Calculated properties

LiPd in P-6m2 by r²SCAN => density of states within about 0.2 eV of the Fermi level 0.284 states/eV per atom, mean Fermi velocity 8.081 10⁵ m/s, Drude plasma energy (mean over directions) 6.266 eV, Drude plasma energy (in the basal plane) 7.269 eV, Drude plasma energy (along c) 3.480 eV, resistivity times mean free path, ρλ (mean over directions) 12.28 10⁻¹⁶ Ω m²
zirconium(IV) carbide in Fm-3m, #225, fixed TaC cell by r²SCAN => density of states within about 0.2 eV of the Fermi level 0.122 states/eV per atom, Drude plasma energy (mean over directions) 3.447 eV, resistivity times mean free path, ρλ (mean over directions) 29.41 10⁻¹⁶ Ω m²
Mo2Ti in I4/mmm, #139 by PBE => density of states within about 0.2 eV of the Fermi level 0.807 states/eV per atom, mean Fermi velocity 4.730 10⁵ m/s, shear modulus (Hill average) 86.58 GPa, Young's modulus (Hill average) 226.2 GPa, elastic constant C11 382.3 GPa, elastic constant C12 98.73 GPa
bcc elemental lithium, (001) plane strained biaxially by +0.8% by WC => density of states within about 0.2 eV of the Fermi level 0.477 states/eV per atom, mean Fermi velocity 8.407 10⁵ m/s, Drude plasma energy (mean over directions) 6.743 eV, Drude plasma energy (in the basal plane) 6.732 eV, Drude plasma energy (along c) 6.766 eV, resistivity times mean free path, ρλ (mean over directions) 9.385 10⁻¹⁶ Ω m² [measured: unstrained Li (Im-3m): plasma energy = 6.4 eV (by fitting optical data), plasma energy = 6.4 eV (Drude fit to optical data)]
B2 rhodium aluminide in Pm-3m, #221, at 4.5 GPa by PBEsol => density of states within about 0.2 eV of the Fermi level 0.252 states/eV per atom, mean Fermi velocity 5.878 10⁵ m/s, Drude plasma energy (mean over directions) 4.957 eV, resistivity times mean free path, ρλ (mean over directions) 16.98 10⁻¹⁶ Ω m²
Cr in Im-3m, at 8 GPa by PBEsol => density of states within about 0.2 eV of the Fermi level 0.671 states/eV per atom, mean Fermi velocity 5.536 10⁵ m/s, shear modulus (Hill average) 138.8 GPa, Young's modulus (Hill average) 363.5 GPa, elastic constant C11 580.3 GPa, elastic constant C12 187.5 GPa [measured: Cr (bcc, Im-3m) at ambient pressure: shear modulus = 117 GPa, Young's modulus = 279 GPa, C11 = 350 GPa (single crystal, 298 K), C12 = 67.8 GPa (single crystal, 298 K, adiabatic)]
RuAl in P213 by LDA => density of states within about 0.2 eV of the Fermi level 0.758 states/eV per atom
RhPtAl2 in P4/mmm by PBEsol => density of states within about 0.2 eV of the Fermi level 0.399 states/eV per atom, mean Fermi velocity 5.920 10⁵ m/s, elastic constant C11 215.9 GPa, elastic constant C12 235.6 GPa, elastic constant C13 159.5 GPa, elastic constant C33 327.5 GPa
epsilon-titanium(II) hydride, at 2.5 GPa by PBE => density of states within about 0.2 eV of the Fermi level 0.379 states/eV per atom, mean Fermi velocity 2.507 10⁵ m/s, Drude plasma energy (mean over directions) 3.129 eV, Drude plasma energy (in the basal plane) 3.058 eV, Drude plasma energy (along c) 3.266 eV, resistivity times mean free path, ρλ (mean over directions) 15.51 10⁻¹⁶ Ω m²
HfN3Ti2 in I4/mmm, #139 by optB88-vdW => density of states within about 0.2 eV of the Fermi level 0.382 states/eV per atom
KSe3Ta in Pm-3m, #221 by PBEsol => density of states within about 0.2 eV of the Fermi level 0.419 states/eV per atom, shear modulus (Hill average) 34.58 GPa, Young's modulus (Hill average) 89.59 GPa, elastic constant C11 151.3 GPa, elastic constant C12 33.82 GPa, elastic constant C44 23.90 GPa
Sb2SrZn2 in P-3m1, #164, fixed CaZn2Sb2 cell by PW91 (remark: doubtful) => density of states within about 0.2 eV of the Fermi level 0.041 states/eV per atom